DFT results

Calculations on HfTi3N4 (space group Pm-3m) with r2SCAN yield a bulk elastic modulus of 291 GPa.
With r²SCAN+rVV10, we obtain for cubic Ti<sub>2</sub>C a bulk elastic modulus of 151 GPa.
Calculations on cubic CsPbF<sub>3</sub> with r²SCAN+rVV10 yield a bulk elastic modulus of 49 GPa.
With r2SCAN, we obtain for FeCo<sub>4</sub>Ni<sub>7</sub> (space group P-1, #2) a bulk elastic modulus of 215 GPa.
Calculations on TaGa<sub>2</sub> (space group I4<sub>1</sub>/amd, #141) with r2SCAN yield a bulk elastic modulus of 149 GPa.
Calculations on K<sub>2</sub>NaTiOF<sub>5</sub> (space group I4mm, #107) with r2SCAN yield a bulk elastic modulus of 50 GPa.
With r2SCAN, we obtain for cubic SrGeO<sub>3</sub> a bulk elastic modulus of 193 GPa. Experimentally, it has a bulk modulus of 203 GPa (powder, synchrotron X-ray diffraction at 22-55 GPa).
Calculations on CaHgCd2Se4 (space group I-42m) with r²SCAN+rVV10 yield a bulk elastic modulus of 48 GPa.
Calculations on Ac6OsO12 (space group R-3) with r2SCAN yield a bulk elastic modulus of 116 GPa.
Calculations on HfZr3O (space group P-1) with r2SCAN yield a bulk elastic modulus of 131 GPa.
With r2SCAN, we obtain for Hf<sub>3</sub>Al<sub>3</sub>N (space group Fd-3m, #227) a bulk elastic modulus of 153 GPa.
With r2SCAN, we obtain for Zr<sub>4</sub>SiC<sub>3</sub> (space group P6<sub>3</sub>/mmc, #194) a bulk elastic modulus of 186 GPa.
With r2SCAN, we obtain for ScTi4N5 (space group C2/m) a bulk elastic modulus of 275 GPa.
With r2SCAN, we obtain for Zr<sub>4</sub>Os<sub>2</sub>N (space group Fd-3m, #227) a bulk elastic modulus of 204 GPa.
With r2SCAN, we obtain for Zr<sub>3</sub>ZnO (space group Cmcm, #63) a bulk elastic modulus of 143 GPa.
Calculations on Th<sub>2</sub>Cu<sub>2</sub>Sn (space group Cmmm, #65) with r²SCAN+rVV10 yield a bulk elastic modulus of 92 GPa.
With r2SCAN, we obtain for Hf<sub>2</sub>Cr<sub>2</sub>C<sub>3</sub> (space group C2/m, #12) a bulk elastic modulus of 190 GPa.
Calculations on GeV<sub>4</sub>Se<sub>8</sub> (space group I-4m2, #119) with r2SCAN yield a bulk elastic modulus of 58 GPa.
With r²SCAN+rVV10, we obtain for Pd<sub>2</sub>SeS (space group P-4m2, #115) a bulk elastic modulus of 104 GPa.
Calculations on AlMoO<sub>3</sub> (space group P2<sub>1</sub>/m, #11) with r2SCAN yield a bulk elastic modulus of 145 GPa.
Calculations on K<sub>3</sub>Pt<sub>4</sub>Pb<sub>4</sub> (space group I-43m, #217) with r2SCAN yield a bulk elastic modulus of 59 GPa.
Calculations on Nd<sub>2</sub>NiMnO<sub>6</sub> double perovskite with r²SCAN+U yield a bulk elastic modulus of 176 GPa.
With r2SCAN, we obtain for Hf4NbN4 (space group I4/m) a bulk elastic modulus of 254 GPa.
With r2SCAN, we obtain for VSeCl (space group I-4m2, #119) a bulk elastic modulus of 41 GPa.
Calculations on Ag2S (space group Cmcm) with r²SCAN+rVV10 yield a bulk elastic modulus of 46 GPa.
Calculations on Ra<sub>3</sub>Ga<sub>3</sub>N<sub>5</sub> (space group C2/c, #15) with r2SCAN yield a bulk elastic modulus of 80 GPa.
Calculations on BaSrCeBiO<sub>6</sub> (space group P-1, #2) with r²SCAN+rVV10 yield a bulk elastic modulus of 121 GPa.
Calculations on Ag<sub>2</sub>HgGeSeS<sub>3</sub> (space group Cm, #8) with r2SCAN yield a bulk elastic modulus of 53 GPa.
With r2SCAN, we obtain for Mn<sub>6</sub>Si<sub>2</sub>B (space group P-62m, #189) a bulk elastic modulus of 136 GPa.
Calculations on CuSbS (space group Pnma, #62) with r²SCAN+rVV10 yield a bulk elastic modulus of 67 GPa.
Calculations on C15 NbCo2 (space group Fd-3m) with r2SCAN yield a bulk elastic modulus of 211 GPa.
With r2SCAN, we obtain for Zn<sub>4</sub>OS<sub>3</sub> (space group P-43m, #215) a bulk elastic modulus of 91 GPa.